Relaxed structures from a DFT study of interstitial Ag in GeSe (Pnma)

They can include metastable forms and reference structures, such as a clean host or a free molecule. Learned potentials proposed many of the starting structures, and made any amorphous part.

A periodic cell (AgGe24Se24, charge +1), relaxed in r2SCAN+rVV10 with forces of up to 0.21 eV/Å left:
49
Lattice="0 -3.7969 -9.0978 0 -11.3908 0 -10.9665 0 -4.5489" pbc="T T T"
Ge -9.761 -10.38 -13.063
Ge -9.835 -14.223 -12.956
Se -9.324 -12.284 -11.383
Se -9.305 -8.46 -11.443
Se -9.25 -4.735 -11.369
Ge -6.823 -12.262 -10.856
Ge -6.819 -8.47 -10.79
Ge -6.744 -4.671 -10.772
Ge -1.331 -4.835 -9.513
Se -7.166 -10.379 -9.152
Se -3.672 -8.565 -9.174
Se -3.726 -12.433 -9.113
Se -7.141 -6.611 -9.089
Se -7.119 -2.755 -9.132
Se -3.853 -4.819 -9.006
Ge -9.673 -10.462 -8.668
Ge -9.662 -6.531 -8.697
Ge -9.628 -2.804 -8.671
Ge -3.887 -10.496 -7.636
Ge -4.147 -6.794 -7.37
Ge -4.193 -2.907 -7.357
Se -9.384 -12.318 -6.967
Se -9.576 -8.497 -6.994
Se -9.337 -4.678 -6.968
Se -1.526 -10.499 -6.829
Se -1.668 -6.651 -6.762
Se -1.725 -2.884 -6.705
Ge -7.254 -8.368 -6.35
Ge -6.937 -12.238 -6.314
Ge -6.885 -4.658 -6.3
Ag -5.06 -9.416 -5.753
Ge -0.96 -8.558 -5.243
Ge -1.354 -12.366 -5.045
Ge -1.384 -4.776 -5.033
Se -7.424 -10.376 -4.633
Se -7.316 -6.563 -4.631
Se -7.166 -2.77 -4.631
Se -3.82 -12.331 -4.476
Se -3.848 -4.8 -4.473
Se -3.375 -8.558 -4.182
Ge -9.621 -2.766 -4.025
Ge -4.136 -2.877 -2.816
Ge -4.012 -10.519 -2.673
Ge -4.048 -6.623 -2.695
Se -1.559 -6.628 -2.17
Se -1.642 -2.823 -2.23
Se -1.567 -10.547 -2.099
Ge -1.161 -4.703 -0.586
Ge -1.2 -8.577 -0.515

A periodic cell (AgGe48Se48, charge -1), relaxed in r2SCAN+rVV10:
97
Lattice="-10.9665 0 9.0978 10.9665 0 9.0978 0 11.3908 9.0978" pbc="T T T"
Se -1.662 0.957 2.332
Ge -1.387 2.868 4.013
Se 3.849 0.886 4.548
Ge 1.384 4.759 5.024
Ge 1.374 0.886 5.093
Ge -4.187 0.992 6.313
Se 1.586 2.86 6.743
Se 1.613 6.668 6.743
Se -1.655 0.985 6.851
Se -1.616 4.791 6.876
Ge 4.07 2.89 7.339
Ge -1.372 2.862 8.563
Ge -1.364 6.654 8.614
Se 3.829 4.787 9.027
Se 3.777 1.093 9.12
Se -3.879 2.892 9.109
Se 7.087 2.852 9.127
Se -3.861 6.666 9.171
Se -7.135 0.828 9.33
Ge 1.319 4.772 9.576
Ge 1.305 8.579 9.605
Ge -9.607 0.891 9.743
Ge 1.259 0.982 9.665
Ge -4.185 0.974 10.781
Ge 6.804 0.959 10.836
Ge 6.836 4.764 10.82
Ge -4.145 4.766 10.857
Ge -4.162 8.573 10.861
Se 1.546 2.901 11.319
Se 1.545 6.676 11.268
Se -1.654 0.983 11.361
Se -1.632 4.762 11.418
Se -1.657 8.571 11.437
Se 1.525 10.36 11.434
Se -9.417 2.787 11.483
Ge 4.058 2.848 11.828
Ge 4.04 6.721 11.803
Ge -6.894 2.815 11.885
Ge -6.864 6.669 11.875
Ge 4.048 10.453 11.852
Ge -1.364 2.853 13.097
Ge -1.377 6.665 13.124
Ge -1.389 10.462 13.157
Se 3.67 4.808 13.411
Se 3.843 1.046 13.62
Se -7.09 4.757 13.595
Se 7.197 6.674 13.59
Se 3.809 8.505 13.603
Se -7.079 8.595 13.603
Se -3.876 2.853 13.686
Se 7.066 2.901 13.679
Se -3.88 6.658 13.699
Se -3.896 10.473 13.711
Ge 1.367 0.987 14.208
Ge 1.109 4.725 14.233
Ge 1.353 8.452 14.289
Ge 7.083 8.586 15.246
Ge 6.877 4.833 15.339
Ge -4.148 0.953 15.382
Ge -4.161 4.751 15.385
Ge -4.151 8.563 15.405
Se 1.575 2.871 15.93
Se -1.632 8.554 15.944
Se -1.638 0.958 15.957
Se -1.649 4.746 15.958
Ge 4.074 5.539 16.029
Se 1.606 6.496 15.956
Se 9.465 8.565 15.971
Se 1.583 10.405 15.965
Ag 4.905 7.857 16.209
Ge -6.87 6.681 16.418
Ge 4.067 3.029 16.459
Ge -6.841 10.531 16.585
Ge 4.058 10.528 16.628
Ge -1.343 6.659 17.647
Ge -1.354 10.467 17.638
Ge -1.359 2.85 17.669
Ge 9.606 10.491 17.689
Se -7.142 8.534 18.146
Se -3.869 6.657 18.206
Se -3.877 10.46 18.187
Se 7.085 10.456 18.229
Se 3.848 8.749 18.437
Se 3.912 4.627 18.535
Ge 1.426 4.705 18.834
Ge 1.375 8.59 18.78
Ge -4.157 8.562 19.899
Se -1.628 8.57 20.442
Se -1.614 4.736 20.451
Se 1.591 6.67 20.499
Se 1.553 10.519 20.507
Ge 4.092 10.499 20.986
Ge -1.277 6.655 22.112
Ge -1.312 10.474 22.135
Se -3.831 10.479 22.718
Ge 1.405 8.607 23.261
Se 1.636 10.493 24.995

A periodic cell (AgGe48Se48, charge -1), relaxed in r2SCAN+rVV10:
97
Lattice="-10.9665 0 9.0978 10.9665 0 9.0978 0 11.3908 9.0978" pbc="T T T"
Se -1.59 0.983 2.243
Ge -1.345 2.929 3.924
Se 3.904 0.916 4.495
Ge 1.397 0.926 5.049
Ge 1.38 4.729 5.085
Ge -4.038 0.92 6.363
Se -1.516 1.018 6.786
Se 1.666 2.82 6.768
Se 1.641 6.632 6.786
Se -1.532 4.707 6.951
Ge 4.168 2.825 7.345
Ge -1.288 2.801 8.611
Ge -1.308 6.62 8.632
Se 7.122 2.649 8.874
Se 3.864 4.726 9.042
Se -7.083 0.928 9.107
Se 3.891 0.937 9.074
Se -3.809 2.849 9.156
Se -3.82 6.6 9.175
Ge 1.368 0.892 9.616
Ge 1.365 4.737 9.593
Ge 1.38 8.529 9.638
Ge -9.605 0.92 9.664
Ge -4.111 0.851 10.724
Ge 6.896 0.861 10.669
Ge -4.089 4.706 10.882
Ge -4.062 8.496 10.867
Ag 6.073 3.526 11.116
Se 1.508 2.827 11.327
Ge 6.901 5.849 11.297
Se 1.616 6.605 11.326
Se -1.62 0.892 11.407
Se -9.322 2.835 11.353
Se 1.664 10.402 11.353
Se -1.603 4.723 11.458
Se -1.577 8.53 11.452
Ge -6.804 2.826 11.9
Ge -6.794 6.642 11.92
Ge 4.197 10.4 11.891
Ge 4.09 6.559 11.962
Ge 3.886 2.811 12.063
Ge -1.386 2.784 13.134
Ge -1.366 10.503 13.109
Ge -1.365 6.632 13.172
Se -7.085 4.735 13.603
Se -7.085 8.541 13.614
Se 3.911 8.492 13.621
Se 3.838 0.911 13.684
Se -3.866 2.792 13.707
Se 7.17 2.873 13.717
Se 3.761 4.723 13.711
Se -3.856 6.634 13.714
Se -3.839 10.491 13.667
Se 7.326 6.574 13.9
Ge 1.398 8.522 14.196
Ge 1.32 0.914 14.262
Ge 1.267 4.735 14.297
Ge -4.077 0.882 15.417
Ge -4.083 4.718 15.429
Ge -4.057 8.564 15.435
Ge 6.942 4.663 15.509
Ge 6.92 8.536 15.47
Se -1.535 8.596 15.839
Se -1.542 0.87 15.909
Se -1.576 4.719 15.913
Se 1.677 10.432 15.874
Se 1.636 2.817 15.959
Se 1.625 6.657 15.953
Se 9.427 8.489 15.995
Ge 4.166 2.831 16.499
Ge -6.811 6.628 16.455
Ge 4.142 6.628 16.483
Ge -6.778 10.416 16.514
Ge 4.177 10.435 16.47
Ge -1.371 2.8 17.634
Ge -1.413 6.68 17.58
Ge -1.335 10.492 17.574
Ge 9.702 10.406 17.654
Se -3.9 6.755 17.872
Se -3.81 10.544 17.992
Se 3.877 4.735 18.191
Se -7.078 8.503 18.197
Se 3.889 8.538 18.177
Se 7.183 10.291 18.181
Ge 1.37 8.539 18.724
Ge 1.353 4.731 18.751
Ge -4.06 8.356 19.937
Se 1.659 6.644 20.437
Se 1.647 10.428 20.442
Se -1.603 4.886 20.453
Se -1.563 8.517 20.469
Ge 4.158 10.442 21.02
Ge -1.08 6.663 22.16
Ge -1.345 10.398 22.192
Se -3.824 10.342 22.783
Ge 1.37 8.538 23.3
Se 1.66 10.406 25.038

A periodic cell (AgGe24Se24, charge -1), relaxed in r2SCAN+rVV10 with forces of up to 0.18 eV/Å left:
49
Lattice="0 -3.7969 -9.0978 0 -11.3908 0 -10.9665 0 -4.5489" pbc="T T T"
Ge -9.668 -14.22 -13.042
Se -9.475 -8.428 -11.45
Se -9.448 -12.277 -11.406
Se -9.485 -4.716 -11.318
Ge -6.942 -8.305 -11.181
Ge -6.965 -12.284 -10.889
Ge -6.978 -4.62 -10.914
Ge -1.295 -12.376 -9.58
Ge -1.307 -4.753 -9.576
Se -7.47 -10.245 -9.421
Se -7.119 -6.589 -9.196
Se -3.618 -8.591 -9.109
Se -3.82 -4.751 -9.068
Se -7.191 -2.741 -9.142
Se -3.804 -12.367 -9.047
Ge -9.943 -10.438 -8.534
Ge -9.492 -6.645 -8.522
Ge -9.613 -2.847 -8.501
Ge -3.967 -6.696 -7.507
Ge -4.049 -10.434 -7.385
Ge -4.263 -2.87 -7.357
Ge -6.947 -9.602 -6.997
Se -9.375 -12.275 -6.864
Se -9.3 -8.626 -6.883
Se -9.197 -4.69 -6.808
Se -1.613 -10.462 -6.716
Se -1.591 -6.617 -6.722
Se -1.768 -2.861 -6.691
Ge -6.919 -12.015 -6.29
Ag -5.71 -7.71 -6.059
Ge -6.775 -4.566 -5.939
Ge -1.187 -8.548 -5.08
Ge -1.378 -12.367 -5
Ge -1.337 -4.709 -5.006
Se -3.859 -12.349 -4.488
Se -3.684 -8.584 -4.381
Se -3.814 -4.806 -4.43
Se -7.219 -10.436 -4.284
Se -7.18 -6.451 -4.327
Se -7.131 -2.717 -4.265
Ge -9.654 -6.58 -4.042
Ge -9.639 -2.747 -4.016
Ge -4.195 -10.494 -2.787
Ge -4.179 -2.888 -2.794
Ge -4.039 -6.682 -2.689
Se -1.685 -10.464 -2.159
Se -1.541 -6.684 -2.21
Se -1.666 -2.822 -2.214
Ge -1.122 -4.732 -0.604

A periodic cell (AgGe48Se48, charge -1), relaxed in r2SCAN+rVV10:
97
Lattice="-10.9665 0 9.0978 10.9665 0 9.0978 0 11.3908 9.0978" pbc="T T T"
Se -1.611 0.998 2.312
Ge -1.264 2.883 3.998
Se 3.846 0.993 4.466
Ge 1.342 0.981 5.004
Ge 1.32 4.8 5.034
Ge -4.136 0.942 6.345
Se 1.555 2.892 6.691
Se -1.631 0.958 6.897
Se -1.614 4.787 6.934
Se 1.54 6.584 6.858
Ge 4.047 2.945 7.217
Ge -1.378 2.859 8.611
Ge -1.365 6.686 8.638
Se 3.686 1.036 8.835
Se -7.091 0.96 9.031
Se 7.172 2.867 9.009
Se 3.853 4.717 9.033
Se -3.881 2.866 9.155
Se -3.883 6.687 9.17
Ge 1.127 0.942 9.642
Ge -9.587 0.963 9.568
Ge 1.379 8.489 9.637
Ge 1.398 4.693 9.683
Ge 7.021 4.774 10.648
Ge -4.154 0.951 10.843
Ge 6.871 1.033 10.781
Ge -4.14 4.777 10.864
Ge -4.178 8.603 10.863
Se -9.346 2.879 11.279
Se 1.596 10.461 11.293
Se -1.643 0.952 11.412
Se 1.612 2.739 11.36
Se -1.624 4.761 11.396
Se 1.594 6.603 11.392
Se -1.647 8.596 11.407
Ge 4.003 1.819 11.464
Ge -6.858 2.89 11.86
Ge 4.083 10.475 11.871
Ge -6.849 6.744 11.992
Ge 4.069 6.672 12.045
Ag 5.282 3.82 12.141
Ge -1.356 2.867 13.107
Ge -1.354 6.682 13.09
Ge -1.367 10.47 13.121
Se -3.877 2.864 13.649
Se -7.133 4.754 13.577
Se -3.876 6.669 13.631
Se 3.796 8.661 13.627
Se 7.106 6.647 13.711
Se -3.876 10.495 13.661
Se 7.216 2.881 13.824
Se -7.131 8.453 13.801
Se 3.825 5.003 13.929
Se 3.907 0.841 13.974
Ge 1.345 4.802 14.235
Ge 1.284 8.574 14.192
Ge 1.426 0.913 14.269
Ge -4.156 4.772 15.343
Ge -4.189 8.567 15.328
Ge -4.134 0.963 15.356
Ge 6.825 8.556 15.395
Ge 6.868 4.802 15.491
Se 1.564 10.497 15.84
Se -1.616 0.941 15.895
Se 1.585 2.881 15.943
Se -1.628 4.776 15.885
Se -1.657 8.579 15.907
Se 1.553 6.738 15.962
Se 9.325 8.546 15.978
Ge 4.097 2.88 16.415
Ge -6.908 6.652 16.415
Ge 4.106 6.706 16.423
Ge -6.891 10.416 16.414
Ge 4.072 10.445 16.371
Ge -1.293 2.859 17.561
Ge -1.313 6.677 17.579
Ge 9.593 10.462 17.649
Ge -1.358 10.435 17.658
Se 3.892 4.806 18.141
Se -3.846 6.687 18.152
Se -7.114 8.488 18.194
Se 3.854 8.654 18.171
Se -3.873 10.44 18.247
Se 7.081 10.489 18.216
Ge 1.408 4.818 18.689
Ge 1.379 8.602 18.736
Ge -4.14 8.539 19.939
Se 1.63 6.703 20.422
Se -1.535 4.768 20.478
Se -1.631 8.543 20.502
Se 1.579 10.497 20.459
Ge 4.073 10.69 20.972
Ge -1.349 6.675 22.217
Ge -1.35 10.439 22.217
Se -3.871 10.439 22.766
Ge 1.378 8.496 23.349
Se 1.557 10.382 25.102

A periodic cell (AgGe24Se24, net moment 1 μB), relaxed in r2SCAN+rVV10:
49
Lattice="0 -3.7969 -9.0978 0 -11.3908 0 -10.9665 0 -4.5489" pbc="T T T"
Se -9.313 -8.455 -11.486
Se -9.326 -4.78 -11.482
Se -9.268 -12.272 -11.4
Ge -6.975 -5.535 -11.226
Ge -6.878 -8.333 -10.772
Ge -6.848 -12.183 -10.625
Ag -5.65 -3.509 -10.606
Ge -1.256 -4.781 -9.572
Ge -1.309 -12.314 -9.531
Ge -1.36 -8.564 -9.531
Se -3.785 -12.404 -8.973
Se -7.215 -10.263 -9.032
Se -3.843 -8.58 -9.03
Se -3.739 -4.795 -8.954
Se -7.262 -6.596 -8.927
Se -7.234 -2.564 -8.846
Ge -9.695 -10.334 -8.518
Ge -9.735 -6.61 -8.468
Ge -9.699 -2.764 -8.501
Ge -4.141 -10.498 -7.322
Ge -4.179 -6.717 -7.33
Ge -4.041 -2.901 -7.255
Se -9.404 -12.199 -6.826
Se -1.622 -10.431 -6.789
Se -9.411 -8.476 -6.773
Se -9.394 -4.689 -6.823
Se -1.546 -2.906 -6.757
Se -1.674 -6.646 -6.736
Ge -6.89 -12.181 -6.464
Ge -6.886 -4.704 -6.386
Ge -6.898 -8.456 -6.296
Ge -1.107 -12.341 -5.166
Ge -1.231 -8.54 -5.106
Ge -1.301 -4.785 -5.028
Se -7.194 -2.73 -4.794
Se -3.584 -12.408 -4.571
Se -7.111 -10.355 -4.595
Se -7.132 -6.549 -4.607
Se -3.726 -8.556 -4.515
Se -3.785 -4.791 -4.458
Ge -9.683 -2.836 -4.125
Ge -9.531 -10.399 -4.017
Ge -9.579 -6.617 -4.019
Ge -3.823 -10.506 -3.011
Ge -4.167 -6.703 -2.774
Ge -4.049 -2.862 -2.817
Se -1.519 -10.439 -2.156
Se -1.611 -2.875 -2.155
Se -1.69 -6.662 -2.126

A periodic cell (AgGe24Se24, charge +1), relaxed in HSE06:
49
Lattice="0 -3.7969 -9.0978 0 -11.3908 0 -10.9665 0 -4.5489" pbc="T T T"
Ge -9.782 -14.243 -13.077
Ge -9.769 -10.423 -13.108
Se -9.289 -8.498 -11.501
Se -9.279 -4.744 -11.475
Se -9.467 -12.324 -11.385
Ge -6.821 -8.507 -10.808
Ge -6.817 -4.665 -10.835
Ge -7.124 -12.267 -10.531
Ge -1.317 -8.524 -9.551
Ge -1.31 -12.353 -9.54
Ge -1.348 -4.817 -9.518
Se -7.167 -6.596 -9.18
Se -3.8 -12.38 -9.069
Se -3.807 -8.601 -9.078
Se -3.846 -4.795 -9.068
Se -7.265 -2.836 -9.061
Se -7.312 -10.332 -9.038
Ge -9.663 -6.563 -8.644
Ge -9.813 -10.432 -8.523
Ge -9.766 -2.849 -8.53
Ge -4.105 -10.49 -7.386
Ge -4.122 -6.726 -7.379
Ge -4.168 -2.897 -7.413
Se -9.459 -8.469 -6.964
Se -9.375 -12.343 -6.879
Se -9.293 -4.731 -6.9
Se -1.613 -10.5 -6.837
Se -1.62 -6.627 -6.848
Se -1.703 -2.881 -6.764
Ge -7.006 -8.471 -6.471
Ge -6.868 -12.334 -6.375
Ge -6.806 -4.672 -6.322
Ge -0.958 -8.553 -5.32
Ge -1.304 -12.371 -5.109
Ge -1.335 -4.768 -5.105
Se -7.361 -10.4 -4.792
Se -7.327 -6.606 -4.737
Se -7.11 -2.798 -4.63
Se -3.748 -12.382 -4.501
Se -3.376 -8.579 -4.457
Se -3.774 -4.808 -4.488
Ge -9.588 -2.813 -4.11
Ag -5.866 -8.58 -3.56
Ge -3.906 -10.514 -2.801
Ge -3.864 -6.693 -2.776
Ge -4.101 -2.902 -2.827
Se -1.647 -2.877 -2.163
Se -1.517 -10.499 -2.108
Se -1.464 -6.632 -2.117

A periodic cell (AgGe24Se24, net moment 1 μB), relaxed in HSE06:
49
Lattice="0 -3.7969 -9.0978 0 -11.3908 0 -10.9665 0 -4.5489" pbc="T T T"
Se -9.44 -12.249 -11.459
Se -9.272 -8.452 -11.514
Se -9.334 -4.665 -11.52
Ge -6.822 -8.437 -10.804
Ge -6.914 -4.596 -10.774
Ge -7.134 -12.24 -10.601
Ge -1.403 -12.365 -9.635
Ge -1.397 -8.574 -9.58
Ge -1.313 -4.754 -9.575
Se -7.242 -6.539 -9.153
Se -7.306 -10.309 -9.075
Se -3.826 -12.382 -9.015
Se -3.84 -8.6 -8.972
Se -3.763 -4.797 -8.952
Se -7.4 -2.768 -9.04
Ge -9.727 -6.55 -8.578
Ge -9.794 -10.374 -8.514
Ge -9.878 -2.804 -8.438
Ge -4.063 -10.515 -7.298
Ge -4.062 -2.901 -7.315
Ge -4.046 -6.801 -7.146
Se -9.407 -8.431 -6.906
Se -1.52 -6.634 -6.9
Se -9.4 -12.27 -6.84
Se -1.56 -10.471 -6.847
Se -9.354 -4.707 -6.834
Se -1.564 -2.851 -6.837
Ge -6.87 -12.27 -6.387
Ge -6.927 -8.402 -6.421
Ge -6.842 -4.641 -6.324
Ge -1.253 -12.352 -5.155
Ge -1.12 -8.536 -5.237
Ge -1.243 -4.743 -5.19
Se -7.308 -10.335 -4.789
Se -3.585 -8.439 -4.787
Se -3.716 -12.467 -4.656
Se -7.16 -6.571 -4.657
Se -3.704 -4.752 -4.647
Se -7.127 -2.739 -4.642
Ge -9.757 -10.364 -4.066
Ge -9.624 -6.542 -4.102
Ge -9.597 -2.774 -4.121
Ag -5.459 -9.249 -3.154
Ge -4.006 -6.674 -3.027
Ge -4.083 -2.901 -2.924
Ge -4.042 -11.26 -2.454
Se -1.663 -10.496 -2.214
Se -1.622 -6.651 -2.221
Se -1.66 -2.879 -2.165

A periodic cell (AgGe24Se24, charge -1), relaxed in HSE06:
49
Lattice="0 -3.7969 -9.0978 0 -11.3908 0 -10.9665 0 -4.5489" pbc="T T T"
Ge -9.9 -6.639 -13.159
Ge -9.624 -10.41 -13.063
Ge -6.994 -5.755 -11.512
Se -9.376 -4.831 -11.484
Se -9.25 -12.266 -11.367
Se -9.383 -8.441 -11.449
Ag -5.926 -3.591 -10.903
Ge -6.937 -8.193 -10.824
Ge -6.845 -12.093 -10.487
Ge -1.342 -4.745 -9.565
Ge -1.351 -12.274 -9.544
Ge -1.406 -8.549 -9.541
Se -3.887 -8.546 -9.061
Se -3.84 -12.362 -9.015
Se -3.819 -4.75 -9.014
Se -7.211 -2.604 -8.877
Se -7.203 -10.271 -8.803
Se -7.228 -6.595 -8.834
Ge -9.674 -2.757 -8.553
Ge -9.694 -10.315 -8.528
Ge -9.677 -6.595 -8.501
Ge -4.194 -10.46 -7.36
Ge -4.254 -6.668 -7.39
Ge -4.125 -2.858 -7.308
Se -9.504 -12.206 -6.876
Se -1.678 -10.39 -6.815
Se -9.518 -8.462 -6.77
Se -1.728 -6.616 -6.771
Se -9.457 -4.667 -6.848
Se -1.617 -2.877 -6.805
Ge -6.989 -12.082 -6.625
Ge -7.009 -8.398 -6.376
Ge -6.974 -4.669 -6.356
Ge -1.12 -12.315 -5.221
Ge -1.246 -8.496 -5.132
Ge -1.329 -4.752 -5.083
Se -7.446 -2.637 -4.874
Se -7.165 -10.36 -4.666
Se -3.572 -12.352 -4.567
Se -7.213 -6.517 -4.617
Se -3.73 -8.519 -4.542
Se -3.805 -4.739 -4.495
Ge -9.543 -10.425 -3.988
Ge -3.878 -10.437 -2.994
Ge -4.059 -2.805 -2.852
Ge -4.211 -6.652 -2.822
Se -1.57 -10.398 -2.151
Se -1.643 -2.847 -2.156
Se -1.742 -6.631 -2.142

A periodic cell (AgGe24Se24, charge +3), relaxed in HSE06:
49
Lattice="0 -3.7969 -9.0978 0 -11.3908 0 -10.9665 0 -4.5489" pbc="T T T"
Se -9.355 -8.491 -11.588
Se -9.519 -12.304 -11.501
Se -9.324 -4.722 -11.544
Ge -6.897 -4.625 -10.862
Ge -6.903 -8.474 -10.83
Ge -7.285 -12.247 -10.554
Ge -1.378 -8.556 -9.488
Ge -1.372 -12.414 -9.418
Ge -1.387 -4.849 -9.449
Se -7.239 -6.558 -9.205
Se -7.38 -10.318 -9.078
Se -3.858 -8.634 -9.089
Se -3.878 -4.841 -9.057
Se -7.359 -2.798 -9.094
Se -3.84 -12.417 -9.04
Ge -9.691 -6.587 -8.56
Ge -9.864 -10.423 -8.413
Ge -9.858 -2.813 -8.413
Ge -4.172 -10.498 -7.38
Ge -4.196 -6.758 -7.385
Ge -4.248 -2.937 -7.413
Se -1.657 -10.489 -6.894
Se -9.382 -8.464 -6.875
Se -1.643 -6.622 -6.901
Se -9.301 -4.727 -6.859
Se -9.314 -12.296 -6.79
Se -1.754 -2.893 -6.805
Ge -6.908 -8.456 -6.401
Ge -6.775 -12.314 -6.311
Ge -6.78 -4.672 -6.303
Ge -0.737 -8.537 -5.504
Ge -1.231 -12.361 -5.199
Ge -1.177 -4.768 -5.211
Se -7.241 -10.353 -4.707
Se -7.248 -6.594 -4.682
Se -7.109 -2.797 -4.609
Se -3.692 -12.412 -4.506
Se -3.34 -8.602 -4.515
Se -3.648 -4.804 -4.499
Ge -9.723 -6.615 -4.152
Ge -9.612 -2.766 -4.195
Ge -9.705 -10.444 -4.095
Ag -5.678 -8.544 -3.323
Ge -3.867 -10.537 -2.872
Ge -3.808 -6.698 -2.922
Ge -4.066 -2.918 -2.827
Se -1.644 -2.9 -2.095
Se -1.553 -10.521 -2.034
Se -1.551 -6.705 -2.012

A periodic cell (AgGe24Se24, charge +1), relaxed in DD-RSH-CAM:
49
Lattice="0 -3.7969 -9.0978 0 -11.3908 0 -10.9665 0 -4.5489" pbc="T T T"
Ge -9.796 -14.243 -13.072
Ge -9.784 -10.421 -13.102
Se -9.289 -8.495 -11.493
Se -9.281 -4.746 -11.466
Se -9.47 -12.324 -11.367
Ge -6.811 -8.508 -10.802
Ge -6.808 -4.658 -10.83
Ge -7.118 -12.263 -10.52
Ge -1.305 -8.522 -9.554
Ge -1.295 -12.355 -9.537
Ge -1.336 -4.821 -9.519
Se -7.173 -6.592 -9.175
Se -3.793 -12.376 -9.073
Se -3.801 -8.608 -9.081
Se -3.841 -4.798 -9.071
Se -7.334 -10.331 -9.023
Se -7.281 -2.834 -9.047
Ge -9.68 -6.561 -8.642
Ge -9.839 -10.428 -8.511
Ge -9.788 -2.853 -8.516
Ge -4.117 -10.492 -7.381
Ge -4.134 -6.731 -7.38
Ge -4.174 -2.896 -7.414
Se -9.476 -8.461 -6.955
Se -9.382 -12.343 -6.869
Se -1.612 -10.499 -6.851
Se -1.62 -6.623 -6.865
Se -9.3 -4.734 -6.885
Se -1.695 -2.887 -6.786
Ge -7.015 -8.469 -6.488
Ge -6.863 -12.333 -6.383
Ge -6.8 -4.671 -6.324
Ge -0.943 -8.55 -5.331
Ge -1.282 -12.379 -5.124
Ge -1.321 -4.765 -5.115
Se -7.377 -10.401 -4.807
Se -7.341 -6.607 -4.745
Se -7.107 -2.794 -4.629
Se -3.731 -12.377 -4.496
Se -3.354 -8.577 -4.459
Se -3.765 -4.82 -4.486
Ge -9.595 -2.812 -4.111
Ag -5.862 -8.583 -3.568
Ge -3.895 -10.511 -2.793
Ge -3.858 -6.697 -2.766
Ge -4.109 -2.906 -2.833
Se -1.645 -2.877 -2.172
Se -1.503 -10.502 -2.116
Se -1.452 -6.633 -2.125

A periodic cell (AgGe24Se24, net moment 1 μB), relaxed in DD-RSH-CAM:
49
Lattice="0 -3.7969 -9.0978 0 -11.3908 0 -10.9665 0 -4.5489" pbc="T T T"
Se -9.451 -12.249 -11.451
Se -9.268 -8.45 -11.513
Se -9.334 -4.667 -11.517
Ge -6.807 -8.438 -10.804
Ge -6.909 -4.595 -10.773
Ge -7.141 -12.227 -10.585
Ge -1.394 -12.364 -9.635
Ge -1.389 -8.573 -9.576
Ge -1.3 -4.755 -9.578
Se -7.241 -6.537 -9.153
Se -7.317 -10.296 -9.058
Se -3.827 -12.385 -9.02
Se -3.842 -8.603 -8.974
Se -3.764 -4.799 -8.96
Se -7.412 -2.769 -9.035
Ge -9.738 -6.549 -8.577
Ge -9.814 -10.369 -8.507
Ge -9.902 -2.806 -8.434
Ge -4.074 -10.519 -7.294
Ge -4.075 -2.902 -7.317
Ge -4.055 -6.811 -7.138
Se -1.558 -10.471 -6.856
Se -9.416 -8.425 -6.896
Se -1.518 -6.627 -6.916
Se -9.404 -12.271 -6.839
Se -9.356 -4.708 -6.827
Se -1.566 -2.851 -6.842
Ge -6.861 -12.272 -6.392
Ge -6.924 -8.401 -6.425
Ge -6.83 -4.641 -6.323
Ge -1.087 -8.53 -5.254
Ge -1.238 -12.351 -5.159
Ge -1.229 -4.744 -5.194
Se -7.321 -10.34 -4.799
Se -3.553 -8.446 -4.789
Se -3.711 -12.466 -4.653
Se -7.16 -6.573 -4.652
Se -3.701 -4.753 -4.652
Se -7.122 -2.738 -4.637
Ge -9.773 -10.367 -4.066
Ge -9.634 -6.542 -4.101
Ge -9.602 -2.774 -4.125
Ag -5.46 -9.242 -3.16
Ge -4.002 -6.672 -3.031
Ge -4.094 -2.908 -2.919
Ge -4.042 -11.273 -2.44
Se -1.658 -10.495 -2.221
Se -1.615 -6.647 -2.223
Se -1.66 -2.883 -2.168

A periodic cell (AgGe24Se24, charge -1), relaxed in DD-RSH-CAM:
49
Lattice="0 -3.7969 -9.0978 0 -11.3908 0 -10.9665 0 -4.5489" pbc="T T T"
Ge -9.913 -6.64 -13.154
Ge -9.633 -10.411 -13.066
Ge -6.995 -5.766 -11.521
Se -9.381 -4.826 -11.479
Se -9.253 -12.265 -11.363
Se -9.384 -8.446 -11.444
Ag -5.925 -3.587 -10.901
Ge -6.928 -8.215 -10.822
Ge -6.841 -12.087 -10.48
Ge -1.328 -4.745 -9.562
Ge -1.339 -12.272 -9.54
Ge -1.397 -8.551 -9.537
Se -3.887 -8.547 -9.066
Se -3.84 -12.363 -9.02
Se -3.813 -4.753 -9.016
Se -7.223 -2.601 -8.863
Se -7.201 -10.266 -8.795
Se -7.23 -6.597 -8.838
Ge -9.704 -10.316 -8.528
Ge -9.689 -6.592 -8.502
Ge -9.692 -2.753 -8.549
Ge -4.204 -10.462 -7.359
Ge -4.263 -6.67 -7.39
Ge -4.133 -2.86 -7.307
Se -9.506 -12.203 -6.868
Se -1.678 -10.389 -6.818
Se -9.521 -8.46 -6.769
Se -1.726 -6.615 -6.773
Se -9.46 -4.666 -6.845
Se -1.613 -2.877 -6.809
Ge -6.982 -12.079 -6.628
Ge -7.001 -8.395 -6.38
Ge -6.966 -4.673 -6.361
Ge -1.107 -12.315 -5.222
Ge -1.233 -8.495 -5.13
Ge -1.32 -4.751 -5.08
Se -7.452 -2.639 -4.877
Se -7.168 -10.357 -4.666
Se -3.568 -12.356 -4.57
Se -3.727 -8.507 -4.555
Se -7.212 -6.518 -4.614
Se -3.808 -4.743 -4.5
Ge -9.554 -10.423 -3.99
Ge -3.864 -10.426 -3.005
Ge -4.066 -2.81 -2.852
Ge -4.223 -6.653 -2.819
Se -1.554 -10.395 -2.151
Se -1.644 -2.847 -2.155
Se -1.743 -6.632 -2.144
